First-principles data

| crystal | symmetry | case | theory | remark | atomic volume [Å^3/atom] | observed |
|---|---|---|---|---|---|---|
| anti-Ruddlesden-Popper Ca4Sb2O | I4/mmm | -3% biaxial strain in the (001) plane | PET-OMat-S (machine-learned potential) | - | 24.9 | unstrained Ca4Sb2O (I4/mmm): volume = 25.53 Å³/atom (diffraction) |
| monoclinic Al2Sc3N5 | C2/m, monoclinic | - | PBEsol | - | 10.1 | - |
| zinc-blende SiGe | F-43m | - | PET-OMat-S (machine-learned potential) | - | 22.0 | - |
| orthorhombic GeSiO4 | C222_1, orthorhombic | - | MACE-MPA-0 (machine-learned potential) | - | 15.7 | - |
| wurtzite BeTe | P63mc | -0.75% uniaxial strain along [11-20] | GFN1-xTB (tight binding) | - | 21.3 | - |
| cubic VSrO3 | Pm-3m, cubic | under biaxial strain of -0.5% in the (110) plane | PBE | - | 11.5 | unstrained VSrO3 (Pm-3m): volume = 11.33 Å³/atom (diffraction) |
| rhombohedral aluminum oxide (Al2O3) | R3m, rhombohedral | - | PET-OMat-S+D3(BJ) (machine-learned potential) | - | 9.1 | Al2O3 (R-3c): volume = 8.50 Å³/atom (diffraction) |
| ZnFeNiO4 | Imma | -0.5% biaxial strain in the (100) plane | PBE | - | 10.0 | - |
| hexagonal Mo3WS8 | P-6m2, hexagonal | +0.75% strain applied along the [11-20] axis | PET-OMAD-S+D3(BJ) (machine-learned potential) | - | 16.4 | - |
| NiAs-type molybdenum mononitride | P6_3/mmc, hexagonal | - | PET-OMAD-S (machine-learned potential) | - | 9.8 | MoN (P63mc): volume = 10.01 Å³/atom (diffraction) |
| SnPBr | P3m1 | at 1 GPa | r²SCAN+rVV10 | - | 25.9 | - |
| WZ indium(III) arsenide | - | - | PBE | - | 29.6 | InAs (F-43m): volume = 27.79 Å³/atom (diffraction) |
| tetragonal Ga3Te2S | I4/mmm, tetragonal | pressure: 3 GPa | PBEsol | - | 21.4 | - |
| hexagonal FeRbAs3O9 | P-6c2, hexagonal | - | PBE+U | - | 16.7 | - |
| H4CoO2Cl2 | C2/m | - | PBEsol | - | 11.7 | volume = 12.02 Å³/atom (5 K, diffraction) |
| trigonal PtNiAsI | P3m1, trigonal | - | PBE | - | 20.2 | - |
| ZrFe6Ge6 | P6/mmm | no spin | PBE | - | 13.3 | ZrFe6Ge6 (P6/mmm): volume = 13.59 Å³/atom (diffraction) |
| In4GaAlAs6 | P3m1 | +0.8% biaxial strain in the (0001) plane | LDA | - | 26.0 | - |
| rhombohedral Cd2Li2NAs | R3m, rhombohedral | - | PBE | - | 17.2 | - |
| trigonal LiAuBrI | P3m1, trigonal | - | PBE+D3(BJ) | - | 28.0 | - |
| BaMnSb2 | I4/mmm | +1.2% biaxial strain in the (001) plane | PBE | not the ground state | 31.2 | unstrained BaMnSb2 (I4/mmm): volume = 31.22 Å³/atom (diffraction) |
| Pt3Se2Te4 | C2/m | C2/m order with 50% unlike pairs | r²SCAN+D3(BJ) | - | 23.9 | - |
| trigonal zinc germanium nitride (ZnGeN2) | P3m1, trigonal | under biaxial strain of +0.75% in the (0001) plane | LAK | - | 12.2 | unstrained ZnGeN2 (Pna21): volume = 11.40 Å³/atom (diffraction) |
| trigonal InRhLi2O4 | P-3m1, trigonal | - | PET-OMAD-S+D3(BJ) (machine-learned potential) | - | 12.2 | - |
| tetragonal Ge2Sn | I-4m2, tetragonal | - | PBE | - | 27.9 | - |
| cubic potassium bismuthide | Fm-3m, cubic | - | SevenNet-0 (machine-learned potential) | - | 41.8 | K3Bi (P63/mmc): volume = 45.17 Å³/atom (diffraction) |
| monoclinic AlGaSe3 | C2/m, monoclinic | under biaxial strain of +1% in the (001) plane | PBE | - | 23.4 | - |
| tetragonal CuAgTi2 | P4mm, tetragonal | under biaxial strain of +0.75% in the (001) plane | EAM (force field) | doubtful: it relaxed to a cell whose proportions differ from the given one's by over 8% | 16.5 | - |
| L12 Co3Ta | - | under biaxial strain of +1.5% in the (111) plane | PBEsol | - | 11.8 | unstrained Co3Ta (Pm-3m): volume = 12.36 Å³/atom (diffraction) |
| tetragonal Zn2SSe | P-4m2, tetragonal | - | PBEsol | - | 20.8 | - |
| trigonal TlCsCl2 | P-3m1, trigonal | - | PET-MAD-S 1.6 (machine-learned potential) | - | 37.6 | - |
| monoclinic PbHg3Te4 | Cm, monoclinic | - | MACE-MPA-0 (machine-learned potential) | - | 38.3 | - |